compound, symmetry, case, theory, remark, result, experiment
Ca6AuSb2, -, "(10-10) film, about 14 Å thick (on the ordered crystal's own axes), with Ba for the outermost Ca", HSE06 hybrid DFT, doubtful: this k-mesh is coarse for a metal, electron work function 1.87 eV, -
cubic NbNa₃Se₄, "I4̄3m, No. 217", "(001) facet, d_slab = 11.0 Å", DFT (PBEsol), -, electron affinity (EA) 4.36 eV, -
tetragonal ordered Cs₀.₅Rb₀.₅HCl₂, "I422, No. 97", -, PET-OMat-S (machine-learned potential), -, average volume per atom 30.0 Å³/atom, -
rhombohedral Pd₄Mo, "R3̄m, No. 166", "(101̄1) facet, d_slab = 9.5 Å", vdW-DF3-opt1, -, electron work function 5.00 eV, -
trigonal Ni₃Co₅Fe₂, "P3m1, No. 156", -, PBEsol+DMFT, -, largest local d moment surviving at long times in the paramagnet 1.446 μB; largest unscreened (instantaneous) d-shell local moment 2.231 μB, -
hexagonal Al₂Zr₆P, "P6̄2m, No. 189", "neutral Zr self-interstitial, periodic cell with 27 atoms", HSE06 hybrid DFT, -, electronic DOS in a window of about ±0.4 eV centered on the Fermi energy 0.564 states/eV per atom, -
tetragonal Zn₂CdO₃, "I4̄m2, No. 119", "(100) facet, d_slab = 6.6 Å", DFT (PBEsol), -, electron affinity (EA) 4.98 eV, -
monoclinic IrHfSr₂O₆, "C2/m, No. 12", "neutral Sr self-interstitial, relative to the pure elements, supercell of 30 atoms", BEEF-vdW, doubtful: it includes the strain energy of another functional's geometry, formation energy E_f 3.19 eV, -
rhombohedral MoW₂Si₅C₈, "R3m, No. 160", -, WC, -, electronic DOS in a window of about ±0.4 eV centered on the Fermi energy 0.337 states/eV per atom, -
tetragonal PdV, "P4/nmm, No. 129", "(001) facet, d_slab = 5.9 Å", optB86b-vdW, doubtful, electronic DOS in a window of about ±0.2 eV centered on the Fermi energy 1.426 states/eV per atom, -
orthorhombic Pd₂SrSb, "Pmmn, No. 59", -, r2SCAN meta-GGA, -, unit-cell parameter a 4.671 angstrom; b lattice parameter 7.135 angstrom; c-axis length 5.696 angstrom; mass density 7.388 g cm⁻³; average nearest-neighbor distance ⟨dNN⟩ 2.795 angstrom; mean nearest-neighbour (NN) distance of antimony for a coordination number of 6 2.726 angstrom, -
monoclinic Th₂NAsO, "P2/m, No. 10", -, r²SCANh, -, calculated band gap 1.41 eV, -
monoclinic Sn₆Si₅C, "Cm, No. 8", "P on the Si site (site 5 of 5), substituted fraction x = 1/15", r2SCAN meta-GGA, -, electronic DOS in a window of about ±0.4 eV centered on the Fermi energy 0.151 states/eV per atom, -
ZrRhAl5, P4/mmm, "neutral Rh-on-Zr antisite, 28-atom cell", HSE06 hybrid DFT, -, electronic DOS in a window of about ±0.4 eV centered on the Fermi energy 0.237 states/eV per atom, -
tetragonal SnRhSr, "P4/nmm, No. 129", "(100) facet, d_slab = 6.7 Å", WC, -, electron work function 2.92 eV, -
tetragonal Cu₂USi₂, "I4/mmm, No. 139", -, HSE06 hybrid DFT, -, electronic DOS in a window of about ±0.4 eV centered on the Fermi energy 0.320 states/eV per atom; spin polarization around the Fermi energy 47.54 %; maximum local spin moment 2.478 μB, "ordered moment 2 μB (for U, neutron powder diffraction)"